Computed values

1. Hf4C3N (R-3m), (0001) in-plane biaxial strain of +1%: PBE V/N 12.5 Å³ per atom
2. NiCuAl2 (P4/mmm), -1% biaxial strain in the (001) plane: MACE-MPA-0 (machine-learned potential) strain energy per atom 0.625 meV per atom, average in-plane normal stress (+ tensile, − compressive) -0.798 GPa
3. Ge2Sc2Te5 (P-3m1): B3LYP theoretical band-gap energy 1.54 eV
4. AuH4CoO4 (P-1): optB86b-vdW largest atomic spin magnetic moment 1.502 Bohr magnetons
5. CaAl2 (I4/mmm): PET-OMAD-S (machine-learned potential) (remark: without LO-TO splitting) highest Γ-point phonon frequency 254 cm-1
6. InGaAl2O6 (R3), (0001) in-plane biaxial strain of -1%: PBE me* 0.29 m0
7. Au3Ag3Ga2 (P-6m2): PBEsol DOS within ~0.2 eV of EF 0.352 states/eV per atom
8. anatase-type ZrO2 (I41/amd), (001) in-plane biaxial strain of +2%: PBEsol (remark: without LO-TO splitting) highest Γ-point phonon frequency 568 cm-1 [lab value: unstrained ZrO2 (monoclinic, P21/c): highest zone-centre phonon 753 cm⁻¹ (powder, Raman spectroscopy)]
9. BaSrTi2O6 (Fm-3m), (001) in-plane biaxial strain of +1.5%: r²SCAN mass density 5.470 g/cm3, average nearest-neighbor distance ⟨dNN⟩ 2.149 Å, shortest Ba–neighbor distance in the first coordination shell 2.806 Å, longest Ba–X distance (X = first-shell neighbor) 2.840 Å, ε⊥ (normal to the (001) plane) -0.952 %
10. Cr6AlSi (Pm-3): r²SCAN theoretical band-gap energy 0.00 eV
11. β-Ti, at a pressure of 10 GPa: PBE unit cell dimension a 3.167 Å, mass density 5.003 g/cm3, average nearest-neighbor distance ⟨dNN⟩ 2.743 Å, shortest Ti–neighbor distance in the first coordination shell 2.743 Å, longest Ti–X distance (X = first-shell neighbor) 2.743 Å, (V − V0)/V0 -7.849 % [lab value: Ti (β (bcc), Im-3m) at ambient pressure: density 4.35 g/cm³; Ti (β, bcc, Im-3m) at ambient pressure: a = 3.32 Å (above 880 C)]
12. Mg3Ti2O7 (Cmc21), +2.4% biaxial strain in the (001) plane: PET-MAD-S 1.6 (machine-learned potential) V/N 10.4 Å³ per atom